1. AuCuSn2 [Imm2, No. 44], -1.5% biaxial strain parallel to (100): DFT (LDA) calculated band-gap energy 0.00 eV
2. Ba3Ti2ZrO9 [Cmmm, No. 65], -0.8% biaxial strain parallel to (001): revTPSS calculated band-gap energy 2.18 eV
3. GaBNP [Pm, No. 6]: DFT-r2SCAN calculated band-gap energy 0.00 eV
4. Fe3Co3Si2 [R3m, No. 160], -0.5% biaxial strain parallel to (0001): BLYP calculated band-gap energy 0.00 eV
5. CaCdBr4 [C2/m, No. 12], at the lattice parameters of CaCdCl4: HSEsol calculated band-gap energy 4.14 eV
6. ZrGeO4 [Cmmm, No. 65]: GW (G₀W₀@PBE) calculated band-gap energy 3.06 eV
7. B5P3As2 [R3m]: GFN1-xTB (tight binding) calculated band-gap energy 1.74 eV
8. matlockite (PbFCl): HSE06@PBE calculated band-gap energy 4.45 eV [experiment: band gap 5.2 eV (single crystal, reflection spectroscopy)]
9. SnPbSi6 [R3m, No. 160], -1.5% (0001) biaxial strain, out-of-plane dimension fixed: optB88-vdW calculated band-gap energy 0.00 eV
10. Ag2CoSn [F-43m, No. 216]: DFT-PBEsol calculated band-gap energy 0.00 eV
11. Li2ZnSnSe4 [I-4, No. 82], -1% biaxial strain parallel to (001): DFT-HSE06 calculated band-gap energy 2.45 eV [experiment: unstrained Li2ZnSnSe4 (monoclinic, Pc): band gap 2.0 eV]
12. defect chalcopyrite HgAl2Se4 [I-4], at 2 GPa: DFT-PBEsol calculated band-gap energy 1.56 eV
13. In2GaAlN4 [I-4, No. 82], +3% biaxial strain parallel to (001): PBE0@PBE calculated band-gap energy 2.38 eV
14. AgHF2 [R-3m], on the lattice of NaHF2: r²SCAN+D4 calculated band-gap energy 1.59 eV
15. Rb4CrPtF12 [R-3m, No. 166], at the lattice parameters of K4CrPtF12: DFT-PBEsol calculated band-gap energy 0.00 eV
16. SnPbGeSi3N8 [Pm]: HSE06@PBE calculated band-gap energy 2.26 eV